Calculated properties

PET-MAD-S 1.6 (machine-learned potential) predicts that vacancy-ordered double perovskite cesium hexachloroplumbate(IV) has a volume of 33 Å3/atom. In the lab, it shows a volume of 31.38 Å³/atom (diffraction).
r2SCAN meta-GGA predicts that Ti4TaW3Al2 (space group P4mm) has a volume of 16 Å3/atom.
MS-B86bl gives Pd3FeZn2 (space group P4/mmm) a volume of 14 Å3/atom.
DFT (PBEsol) predicts that BVO4 (space group I41/amd) has a volume of 8 Å3/atom.
SCAN+rVV10 predicts that ordered LaIn0.5Ga0.5 (space group P4/mmm) has a volume of 28 Å3/atom.
r2SCAN meta-GGA predicts that SrAgBi (space group I41md) has a volume of 32 Å3/atom. Measurements on SrAgBi (P63/mmc) find a volume of 29.10 Å³/atom (diffraction).
DFT (PBEsol) gives RhTa2 (space group I4/mcm) a volume of 17 Å3/atom.
rev-vdW-DF2 predicts that TiSSe (space group Pmn21) has a volume of 21 Å3/atom.